First-principles data

At the r2SCAN+rVV10 level, the (10-10) C14 Cr2Ti surface in P63/mmc (8.4 Å film) shows a work function Φ of 4.09 eV. At the PET-OMAD-S (machine-learned potential) level, HfTa4CN3 in Cm shows a G_VRH of 134.1 GPa, a Hill Young's modulus E_H of 347.2 GPa, a highest phonon frequency at q = 0 for the cell used in the calculation of 685.8 1/cm, a mixing energy relative to HfTa4N4 and HfTa4C4 in the I4/m structure of 11.66 meV/atom, a VRH Poisson's ratio of 0.294 and a longitudinal acoustic velocity (polycrystalline average) of 5.518 km s⁻¹. According to mTASK, Li3SbNi2O6 in C2/m has a net spin moment of 0.33 μ_B/atom. According to DFT (PBEsol), NbFrF6 in R-3 (remark: doubtful) has an electron effective mass of 6.71 m0. At the DFT-LDA level, Zn5ScMg4 in P4/mmm (remark: doubtful) shows a density of states within about 0.2 eV of the Fermi energy of 0.410 states/eV per atom. According to SCAN+rVV10, a (001)-oriented film of Zn3Fe4 (about 10 Å thick ({100} on the underlying cubic axes), with In for the outermost Zn) has a net spin moment of 1.42 μ_B/atom. According to PET-OMat-S (machine-learned potential), a Fe_Cu center in wurtzite-stannite copper zinc silicon sulfide (1 in 8) has a substitution energy of 0.97 eV. According to r2SCAN meta-GGA, a (001)-oriented film of NbGe (about 10 Å thick, with Mn for the outermost Nb) has a net spin moment of 0.48 μ_B/atom. At the MS0 level, a neutral Fe vacancy (site 2 of 4) in Ti3Fe8Al in R3m (36-atom cell) (remark: doubtful: the average over energy may be far from the value at the Fermi level itself, and can even change the other way) shows a density of states within about 0.4 eV of the Fermi energy of 0.679 states/eV per atom. According to r2SCAN meta-GGA, the (100) surface of Zn2SiO4 in I-42m (4.7 Å film) has an electron affinity of 4.69 eV. At the DFT (PBEsol) level, Ru3Nb2Ta10 in Cm shows a volume per atom of 16.6 Å³ per atom. At the PET-OMAD-S (machine-learned potential) level, the (110) ZnAuPdSc surface in F-43m (11.3 Å film) shows a surface energy per unit area of 1.19 J m-2. At the HSE06 hybrid DFT level, a Sc_Sn center in TiSn2O4 in P42/mbc (1 in 8) (remark: doubtful: the k-mesh, or the interpolation on it, may be too coarse) shows a theoretical largest gap near E_F of 0.701 eV. As measured, undoped TiSn2O4 (P42/mbc) has a band gap of 1.5 eV (powder, surface photovoltage spectroscopy). According to DFT (PBEsol), a neutral H_i center in Co2USi2 in Fmmm (30-atom cell, from the pure elements) has an E_form of 0.04 eV. According to DFT (PBEsol), Cu5Ag3 in Cmmm has a theoretical energy band gap of 0.00 eV. According to DFT (PBEsol), the (100) Sn2Zn2Sr surface in P21/m (14.0 Å film) has a surface energy per unit area of 0.66 J m-2. At the DFT-LDA level, a Sr_Ba center in monoclinic TaBiBa2O6 (1 in 8) (remark: doubtful: it includes the strain energy of another functional's geometry) shows a substitution energy of 0.30 eV. According to r2SCAN meta-GGA, Sc6AgTe2 in P-62m has a lattice parameter a of 7.848 Å, a c-axis lattice parameter of 3.822 Å, a crystallographic density D_x of 5.155 g/cm^3, a mean nearest-neighbor separation of 2.913 Å and a minimum distance between any two atoms of 2.763 Å. At the LDA (VWN) level, the (10-10) ZnMo2 surface in P-3m1 (19.1 Å film) shows a density of states within about 0.2 eV of the Fermi energy of 0.642 states/eV per atom. At the HSE06 hybrid DFT level, GaZnPdRh in P4mm shows a theoretical energy band gap of 0.00 eV. According to r2SCAN meta-GGA, an Ag_Ta center in L12 Rh3Ta (1 in 8) has a density of states within about 0.4 eV of the Fermi energy of 0.692 states/eV per atom. According to r2SCAN-L, a 2D slab of BiPd5Se2 in I4/mmm (1 layer) (remark: doubtful: it includes the strain energy of another functional's geometry) has a heat of formation of -0.22 eV/atom. According to DFT (PBEsol), a Hf_Ti center (site 2 of 3) in Al2Ti5N3 in R-3m (1 in 20) has a density of states within about 0.4 eV of the Fermi energy of 0.445 states/eV per atom. According to MACE-MPA-0 (machine-learned potential), Zr3Nb3Au2 in R32 has a bulk elastic modulus of 134 GPa.